Calculated properties

At the r2SCAN+rVV10 level, WC-type NbN shows a density of states within about 0.2 eV of the Fermi energy of 0.087 states/eV per atom. At the AM05 level, the (100) surface of HfNb3Ti2C6 (C2/m) (19.9 Å film) shows a density of states within about 0.2 eV of the Fermi energy of 0.259 states/eV per atom. At the DFT-LDA level, the (001) face of Fe (Fm-3m, No. 225) (slab thickness = 3.4 Å) (remark: doubtful) shows a density of states within about 0.2 eV of the Fermi energy of 2.415 states/eV per atom. According to WC, Co (Fm-3m) has a density of states within about 0.2 eV of the Fermi energy of 1.146 states/eV per atom, an average electron speed at the Fermi level of 3.845 10⁵ m/s, a spin polarization near E<sub>F</sub> of -73.23 % and a maximum atom-resolved spin moment of 1.608 μB. In the lab, Co (cubic close-packed (fcc), nanocrystalline, Fm-3m) shows an ordered moment of 1.8 μB (film, 21.6 nm, for Co, 300 K, SQUID magnetometry). According to DFT (PBEsol), B2 RuAl has a density of states within about 0.2 eV of the Fermi energy of 0.806 states/eV per atom and an average electron speed at the Fermi level of 5.494 10⁵ m/s. According to WC, the (100) face of TiTaSi<sub>2</sub> (Immm, No. 71) (slab thickness = 8.9 Å) (remark: doubtful) has a density of states within about 0.2 eV of the Fermi energy of 0.719 states/eV per atom. At the DFT-LDA level, the (001) surface of rutile-type PdF2 (P42/mnm) (8.7 Å film) shows a density of states within about 0.2 eV of the Fermi energy of 0.831 states/eV per atom. At the DFT (PBE) level, the (10-10) face of hcp Ag (P6<sub>3</sub>/mmc, No. 194) (slab thickness = 7.4 Å) shows a density of states within about 0.2 eV of the Fermi energy of 0.296 states/eV per atom. At the DFT (PBE) level, the (110) face of L10 NiMn (slab thickness = 8.2 Å) shows a density of states within about 0.2 eV of the Fermi energy of 0.676 states/eV per atom, a spin polarization near E<sub>F</sub> of -37.89 % and a maximum atom-resolved spin moment of 3.755 μB. At the DFT (PBEsol) level, the (110) surface of B11 TiAg (P4/nmm) (8.1 Å film) shows a density of states within about 0.2 eV of the Fermi energy of 1.147 states/eV per atom. At the DFT-LDA level, the (110) face of CaC2-type LaC<sub>2</sub> (slab thickness = 5.6 Å) shows a density of states within about 0.2 eV of the Fermi energy of 0.334 states/eV per atom. At the DFT (PBE) level, the (100) face of TaWMo (Fmm2, No. 42) (slab thickness = 4.8 Å) shows a density of states within about 0.2 eV of the Fermi energy of 1.398 states/eV per atom. At the WC level, the (0001) surface of dhcp Al (P63/mmc) (16.4 Å film) shows a density of states within about 0.2 eV of the Fermi energy of 0.472 states/eV per atom. At the r2SCAN meta-GGA level, a (11-20)-oriented film of VTaC<sub>2</sub> (~9 Å thick ({110} of the parent cubic lattice)) shows a density of states within about 0.2 eV of the Fermi energy of 0.412 states/eV per atom. According to DFT (PBEsol), the (11-20) surface of CoCu3 (R-3m) (3.7 Å film) has a density of states within about 0.2 eV of the Fermi energy of 0.634 states/eV per atom, a spin polarization near E<sub>F</sub> of -52.60 % and a maximum atom-resolved spin moment of 1.828 μB. According to DFT (PBEsol), ScHf3 (P63/mmc) has a density of states within about 0.2 eV of the Fermi energy of 0.740 states/eV per atom. At the revPBE level, La<sub>2</sub>Al<sub>2</sub>I (P6<sub>3</sub>/mmc, No. 194) shows a density of states within about 0.2 eV of the Fermi energy of 0.402 states/eV per atom. According to r2SCAN meta-GGA, the (110) face of Heusler Co<sub>2</sub>MnSi (Fm-3m, No. 225) (slab thickness = 3.9 Å) has a density of states within about 0.2 eV of the Fermi energy of 0.713 states/eV per atom, a spin polarization near E<sub>F</sub> of -17.07 % and a maximum atom-resolved spin moment of 3.534 μB. According to DFT (PBEsol), the (11-20) face of TiMoAlC (P-3m1, No. 164) (slab thickness = 6.0 Å) has a density of states within about 0.2 eV of the Fermi energy of 0.796 states/eV per atom. According to DFT-LDA, the (110) face of Nb (slab thickness = 4.7 Å) has a density of states within about 0.2 eV of the Fermi energy of 1.395 states/eV per atom. According to DFT (PBEsol), the (100) face of MnP-type IrSi (slab thickness = 5.5 Å) has a density of states within about 0.2 eV of the Fermi energy of 0.888 states/eV per atom. At the DFT (PBEsol) level, the (11-20) surface of TaNbC (P3m1) (7.8 Å film) shows a density of states within about 0.2 eV of the Fermi energy of 0.625 states/eV per atom. According to DFT-LDA, Nb2CP (P63/mmc) has a density of states within about 0.2 eV of the Fermi energy of 0.324 states/eV per atom. According to DFT (PBE), the (001) face of PtCo<sub>2</sub>Si<sub>6</sub> (Immm, No. 71) (slab thickness = 5.7 Å) has a density of states within about 0.2 eV of the Fermi energy of 0.392 states/eV per atom.